{"formula": "Ag2PdSn", "sg": "Pm, no. 6", "case": "biaxial ε∥ = -0.5%, (100) plane", "xc": "LAK", "density of states within about 0.2 eV of the Fermi level [states/eV per atom]": 0.338}
{"formula": "Ta2Ir", "sg": "I4/mcm, no. 140", "xc": "PET-OMat-S (machine-learned potential)", "formation energy [eV/atom]": -0.43}
{"formula": "MoS2", "case": "two-dimensional crystal, uniaxial strain of +1.6% in the sheet plane, transverse to the shortest primitive vector", "xc": "DFT-PBEsol", "mean distance to the nearest neighbour [Å]": 2.391, "height between the outermost atoms [Å]": 3.104, "shortest distance from Mo to its first shell of neighbours [Å]": 2.391, "longest distance from Mo to its first shell of neighbours [Å]": 2.404, "transverse strain in the plane [%]": -0.351}
{"formula": "Li2SiO3", "sg": "Cmc2_1, no. 36", "xc": "DFT-r2SCAN", "hole mass (harmonic mean over directions) [m_e]": 2.311}
{"formula": "WReSe2Te2", "sg": "P-6m2, no. 187", "xc": "PBE+D3(BJ)", "formation energy [eV/atom]": -0.07}
{"formula": "AuAg7InSn", "sg": "Pm, no. 6", "xc": "SevenNet-0 (machine-learned potential)", "bulk modulus [GPa]": 73}
{"formula": "Hf3W3C5", "sg": "Cm, no. 8", "case": "biaxial ε∥ = +1%, (001) plane", "xc": "r²SCAN+SOC", "density of states within about 0.4 eV of the Fermi level [states/eV per atom]": 0.354}
{"formula": "Hf3Zr2S10", "sg": "C2/m, no. 12", "case": "+2% uniaxial deformation along [010], cell otherwise fixed", "xc": "PBE+D3(BJ)", "mean distance to the nearest neighbour [Å]": 2.541, "shortest distance from Zr to its first shell of neighbours [Å]": 2.556, "longest distance from Zr to its first shell of neighbours [Å]": 2.568}
{"formula": "CoCu", "sg": "P6_3/mmc, no. 194", "xc": "DFT-r2SCAN", "density of states within about 0.2 eV of the Fermi level [states/eV per atom]": 0.518, "mean Fermi velocity [10⁵ m/s]": 5.107, "spin polarisation near the Fermi level [%]": -46.59, "largest spin moment on one atom [μB]": 1.892}
{"formula": "TaMoC2", "sg": "P4/mmm", "xc": "optB86b-vdW", "volume [Å³/atom]": 10.7}
{"formula": "NiAs-type CrSb", "xc": "PET-OMat-S (machine-learned potential)", "remark": "without LO-TO splitting", "highest zone-center phonon [cm-1]": 248}
{"formula": "SnTi3O8", "sg": "P-4, no. 81", "xc": "DFT-r2SCAN", "remark": "doubtful: it includes the strain energy of another functional's geometry", "formation energy [eV/atom]": -2.77}
{"formula": "FeSnS3", "sg": "R3m, no. 160", "xc": "rev-vdW-DF2", "remark": "not the ground state", "density [g/cm³]": 4.809, "mean distance to the nearest neighbour [Å]": 2.410, "lattice constant a [Å]": 3.528, "lattice constant c [Å]": 26.01, "mean distance from the Fe site to its 6 nearest neighbours [Å]": 2.328}
{"formula": "Zr2NiAuIn", "sg": "Cmmm, no. 65", "case": "strained +1.2% in shear between [001] and [010]", "xc": "DFT-PBEsol", "mean distance to the nearest neighbour [Å]": 2.663, "shortest distance from In to its first shell of neighbours [Å]": 2.866, "longest distance from In to its first shell of neighbours [Å]": 3.375}
{"formula": "Fe", "sg": "Fm-3m", "xc": "PET-OMat-S (machine-learned potential)", "longitudinal speed of sound in a polycrystal [km/s]": 5.175, "transverse speed of sound in a polycrystal [km/s]": 3.332, "elastic Debye temperature [K]": 500.1, "expt.": "Fe (Im-3m): longitudinal speed of sound = 5.96 km/s (bulk (plate) velocity), transverse speed of sound = 3230 m/s, or 3.23 km/s (from measured elastic properties); Fe (phase not stated): Debye temperature = 470 K (low-temperature limit, approximate)"}
{"formula": "KCoF3", "sg": "P4/mmm, no. 123", "case": "at a pressure of 1.5 GPa", "xc": "SevenNet-0 (machine-learned potential)", "volume [Å³/atom]": 13.5, "expt.": "KCoF3 (Pm-3m) at ambient pressure: volume = 13.49 Å³/atom (diffraction)"}
{"formula": "KZrPBr2", "sg": "P-6m2, no. 187", "xc": "GW (G0W0 from LDA)", "calculated smallest direct gap [eV]": 1.946}
{"formula": "W4Se3Te5", "sg": "P3m1, no. 156", "case": "biaxial ε∥ = +0.8%, (0001) plane", "xc": "rev-vdW-DF2", "remark": "doubtful", "electron effective mass [m_e]": 0.54}
{"formula": "LuGaO3", "sg": "C2/m, no. 12", "xc": "HSE06@PBE", "calculated smallest direct gap [eV]": 4.682}
{"formula": "Sc2InGa2N5", "sg": "Immm, no. 71", "case": "at a pressure of 6 GPa", "xc": "DFT-PBEsol", "lattice constant a [Å]": 3.112, "lattice constant b [Å]": 4.429, "lattice constant c [Å]": 15.36, "density [g/cm³]": 6.501, "mean distance to the nearest neighbour [Å]": 2.142, "mean distance from the Ga site to its 6 nearest neighbours [Å]": 2.183}
{"formula": "NaAgO", "sg": "P-42m", "xc": "DFT-PBE", "density [g/cm³]": 4.132, "mean distance to the nearest neighbour [Å]": 2.108, "lattice constant a [Å]": 4.955, "lattice constant c [Å]": 9.616, "mean distance from the Na site to its 2 nearest neighbours [Å]": 2.181}
{"formula": "MnSe", "sg": "P6_3/mmc, no. 194", "xc": "DFT-PBEsol", "volume [Å³/atom]": 17.7, "expt.": "MnSe (P63mc): volume = 24.70 Å³/atom (diffraction)"}
{"formula": "SnSi2", "sg": "P6/mmm", "xc": "DFT (LDA)", "density of states within about 0.2 eV of the Fermi level [states/eV per atom]": 0.553, "mean Fermi velocity [10⁵ m/s]": 10.93}
{"formula": "Cd5Se4Te", "sg": "I-4m2, no. 119", "xc": "PET-OMat-S (machine-learned potential)", "bulk modulus [GPa]": 42}
{"formula": "B2AsSb", "sg": "R3m, no. 160", "xc": "DFT-PBE", "lattice constant a [Å]": 3.575, "lattice constant c [Å]": 17.53, "density [g/cm³]": 5.604, "mean distance to the nearest neighbour [Å]": 2.134}
{"formula": "NbCoP", "sg": "Pnma", "xc": "DFT-PBE", "magnetic moment [μB/atom]": 0.00}
{"formula": "PdNiGe2", "sg": "P21/m", "case": "-3% biaxial strain in the (010) plane", "xc": "DFT-PBEsol", "calculated band gap [eV]": 0.00}
{"formula": "B1 HfC", "case": "(001) biaxial strain, ε∥ = +1%, ε⊥ = 0", "xc": "SevenNet-0 (machine-learned potential)", "lowest optical phonon at the zone centre (negative if imaginary) [cm⁻¹]": 314.7}
{"formula": "SiC11", "sg": "P-6m2, no. 187", "xc": "rev-vdW-DF2", "volume [Å³/atom]": 10.0}
{"formula": "Sr2HfTiO6", "sg": "P4/mmm, no. 123", "case": "at a pressure of 3 GPa", "xc": "DFT-r2SCAN", "change in volume [%]": -1.578}
{"formula": "OsO4", "sg": "C2/c, no. 15", "xc": "DFT-HSE06", "calculated smallest direct gap [eV]": 4.468}
{"formula": "InNi2Sb", "sg": "P-6m2, no. 187", "xc": "SevenNet-0 (machine-learned potential)", "bulk modulus [GPa]": 111}